Calculated properties

Ba2TbReO6 (Fm-3m); DFT (r2SCAN); volume 14.8 Å³ per atom
triclinic C₂₁H₄₄LiN₃Si₂ (P1); r²SCAN+rVV10; volume 8.4 Å³ per atom
monoclinic hafnium niobium selenide HfNbSe₄ (C2/m); r²SCAN+rVV10; volume 23.5 Å³ per atom
cubic BaLaPd₄ intermetallic (F4̄3m); DFT (r2SCAN); volume 20.6 Å³ per atom
trigonal Ti₃Rh₂Zn intermetallic (P3̄m1); DFT (r2SCAN); volume 15.1 Å³ per atom
cubic potassium hexahydridoplatinate(IV) (Fm3̄m); DFT (r2SCAN); volume 14.8 Å³ per atom
rhombohedral sodium platinum arsenide Na₆PtAs₂ (R3̄m); DFT (r2SCAN); volume 22.6 Å³ per atom
hexagonal calcium silver antimonide CaAgSb (P6₃/mmc); r²SCAN+rVV10; volume 25.2 Å³ per atom [expt.: CaAgSb (Pnma): volume = 24.75 Å³/atom (diffraction)]
tetragonal ordered Mg₀.₅Zn₀.₅Cu₂Ga (P4/mmm); DFT (r2SCAN); volume 13.3 Å³ per atom
orthorhombic chromium monoboride (Pnma); DFT (r2SCAN); volume 8.4 Å³ per atom [expt.: CrB (Cmcm): volume = 8.50 Å³/atom (diffraction)]
monoclinic sodium calcium tin telluride Na₂CaSnTe₄ (P2/m); r²SCAN+rVV10; volume 30.9 Å³ per atom
monoclinic thallium gadolinium bromide Tl₃GdBr₆ (C2); r²SCAN+rVV10; volume 38.0 Å³ per atom
orthorhombic Ba₁₂SrAu₅ intermetallic (Immm); DFT (r2SCAN); volume 47.4 Å³ per atom
RbGaZrCl6 (P-31c); r²SCAN+rVV10; volume 32.0 Å³ per atom
tetragonal hafnium cobalt silicide HfCo₄Si₂ (P4₂/mnm); DFT (r2SCAN); volume 12.4 Å³ per atom
trigonal KMnSbI₆ (P312); r²SCAN+U+rVV10; volume 41.5 Å³ per atom
rhombohedral zirconium niobium molybdenum carbide Zr₂NbMoC₄ (R3m); DFT (r2SCAN); volume 11.8 Å³ per atom
orthorhombic Ba₆Sb₂N (Cmce); r²SCAN+rVV10; volume 40.6 Å³ per atom
hexagonal francium rhodium hydride Fr₃Rh₂H₉ (P6₃/mmc); DFT (r2SCAN); volume 19.8 Å³ per atom
MgPt2In4 (R-3m); DFT (r2SCAN); volume 22.9 Å³ per atom
La2PdPt (R-3m); DFT (r2SCAN); volume 27.2 Å³ per atom
monoclinic barium cobalt germanide Ba₂Co₅Ge₄ (C2/m); DFT (r2SCAN); volume 19.4 Å³ per atom
trigonal cesium lithium tin iodide Cs₃Li₂SnI₉ (P3̄m1); r²SCAN+rVV10; volume 41.1 Å³ per atom
triclinic C₈H₁₀O₃ (P1̄); r²SCAN+rVV10; volume 8.6 Å³ per atom [expt.: volume = 9.62 Å³/atom (293 K, diffraction)]